Q: What does HSE06 give for monoclinic SrMg3TiN4 (Cm, monoclinic)?
A: The calculated band gap E_g is 3.38 eV.

Q: What does r²SCAN+D4 give for trigonal ZrNb2Te6 (P-31m, trigonal)?
A: The volume per atom is 28.6 Å^3/atom.

Q: What does r²SCAN+U give for trigonal MnUTiO6 (P312, trigonal)?
A: The calculated direct band gap is 0.80 eV.

Q: What does PBE give for tetragonal CuFeCl4 (P-42c, tetragonal)?
A: The crystallographic density D_x is 2.66 g/cc, the energy relative to competing phases is -94 meV/atom and the cohesive energy is 3.12 eV/atom.

Task: estimate the r²SCAN result for HfWOs (Cmcm).
Answer: volume per atom 17.4 Å^3/atom

Task: estimate the r²SCAN result for tetragonal YFe4Sb2 (P4_2/mnm, tetragonal).
Answer: net spin moment 1.51 μ_B/atom

Task: estimate the r²SCAN result for cubic Cu3Mg4HfO12 (Im-3, cubic) (remark: the magnetic order is undecided).
Answer: net spin moment 0.15 μ_B/atom

Q: What does r²SCAN+U+rVV10 give for monoclinic MnSbF8 (C2/m, monoclinic)?
A: The net spin moment is 0.00 μ_B/atom.

Task: estimate the r²SCAN+rVV10 result for KOsO3 (Fd-3m).
Answer: largest site-resolved magnetic moment 1.08 μB, saturation magnetisation μ_0M_s 0.00 T and min(E_non-FM) − E_FM -202 meV per magnetic atom

Q: What does r²SCAN give for trigonal Li2EuN2 (P-3m1, trigonal)?
A: The calculated band gap E_g is 0.00 eV.

Task: estimate the PBE force theorem result for infinite-layer SrFeO2 (P4/mmm) (transition: Néel).
Answer: Curie-Weiss temperature Θ_CW from force-theorem exchange parameters -823 K, magnon bandwidth from the magnetic force theorem 164 meV and spin-wave velocity c from force-theorem calculations 64.0 km s⁻¹

Task: estimate the r²SCAN result for monoclinic barium pentafluoroaluminate (P2_1/m, monoclinic).
Answer: shear modulus 23 GPa and modulus of elasticity in tension 60 GPa

Task: estimate the r²SCAN+rVV10 result for orthorhombic Cs2Sn2IBr5 (Pmc2_1, orthorhombic).
Answer: volume per atom 39.2 Å^3/atom

Task: estimate the r²SCAN result for tetragonal KLiS (P4/nmm, tetragonal).
Answer: volume per atom 21.6 Å^3/atom

Task: estimate the r²SCAN+rVV10 result for cubic BaHgSe2 (Pa-3, cubic).
Answer: E_f -1.32 eV/atom

Q: What does r²SCAN+rVV10 give for orthorhombic Li3Mn2BeP3 (Imm2, orthorhombic)?
A: The volume per atom is 15.2 Å^3/atom.

Q: What does r²SCAN give for triclinic BaCdAu2(CN)6 (P1, triclinic)?
A: The net spin moment is 0.00 μ_B/atom.

Q: What does r²SCAN+U give for CrWF6 (Fm-3m)?
A: The volume per atom is 15.6 Å^3/atom.

Q: What does r²SCAN+U give for tetragonal Sr3Bi2Fe2O9 (I4/mmm, tetragonal)?
A: The crystallographic density D_x is 6.62 g/cc, the energy relative to competing phases is 107 meV/atom and the DOS(E_F) is 0.16 per eV per atom.

Task: estimate the r²SCAN result for CaThMo2O6 (Pmn21).
Answer: calculated direct band gap 1.53 eV

Q: What does r²SCAN give for tetragonal CeMnSbO (P4/nmm, tetragonal)?
A: The crystallographic density D_x is 6.56 g/cc, the energy relative to competing phases is -72 meV/atom and the cohesive energy is 5.11 eV/atom.

Task: estimate the r²SCAN result for orthorhombic As2SeS2 (Cmc2_1, orthorhombic).
Answer: clamped-ion dielectric permittivity ε(∞) 7.20

Task: estimate the r²SCAN result for chalcopyrite silver aluminum selenide.
Answer: volume per atom 24.6 Å^3/atom
Measurements on it find a volume of 23.83 Å³/atom (diffraction).

Q: What does r²SCAN give for cubic V3AuC (Pm-3m, cubic)?
A: The net spin moment is 0.00 μ_B/atom.